According to r²SCAN+rVV10, Hg3MoO4 (C2/c, No. 15) has a ρ of 8.57 g/cm^3, an energy above the lowest-energy combination of other phases of 54 meV/atom and a cohesive energy of the solid of 3.62 eV per atom.
According to r²SCAN, a (100)-oriented Mg2Pb surface (P42/mnm, No. 136) (remark: perhaps lowered by a distortion) has a γ_surf of 0.33 J/m².
At the r²SCAN level, Li3PbBi3ZnCl16 (P-4, No. 81) shows an orientation-averaged dn/dp of 14.15 10⁻³ per GPa, a largest stress-optical coefficient of 36.86 per TPa, a maximum M_2 (longitudinal acoustic mode) of 12.34 10⁻¹⁵ s³/kg and a maximum Brillouin figure of merit n⁷p²/(ρv) of 294.4 10⁻⁹ m² s/kg.
According to r²SCAN, V2H (P42/mnm, No. 136) has an average volume per atom of 9.6 Å3/atom.
According to r²SCAN+rVV10, K2PrSbS4 (P-1, No. 2) has a rigidity modulus of 20 GPa and a tensile modulus of 51 GPa.
According to HSE, ScI3 (R-3c, No. 167) has a computed E_g^dir of 2.54 eV.
According to r²SCAN, YAl2N3 (Cmc21) has an ε(0) of 12.7.
According to r²SCAN, a (111)-oriented LiScAu6 surface (Fm-3m, No. 225) has a γ_surf of 0.81 J/m².
According to r²SCAN, Pd2Ga2O7 (C2/m) has an average volume per atom of 11.6 Å3/atom.
At the r²SCAN level, CaCo2O4 (P21/m, No. 11) shows a net magnetization of 0.00 μB/atom.
According to r²SCAN, Zr5Ti4 (P6/mmm, No. 191) has an E_f of 0.05 eV per atom.
At the isotropic Eliashberg theory in r²SCAN level, Sc3Rh4Al (P4/nmm) shows an isotropic Eliashberg T_c (r2SCAN, SOC-corrected where applicable) of 0.0 K.
At the vdW-DF3-opt2 level, α-As2Te3 shows an average volume per atom of 28.6 Å3/atom. In experiments on it, the volume is 28.47 Å³/atom (diffraction).
According to HSE, AgScS2 (R-3m, No. 166) has a computed electronic band gap of 2.50 eV.
According to r²SCAN, MgZnSb4 (Pc, No. 7) has a ρ of 4.76 g/cm^3, an energy above the lowest-energy combination of other phases of 42 meV/atom and a cohesive energy of the solid of 2.38 eV per atom.
At the HSE level, Pt2Ga2O7 (P2/m, No. 10) shows a computed electronic band gap of 2.26 eV.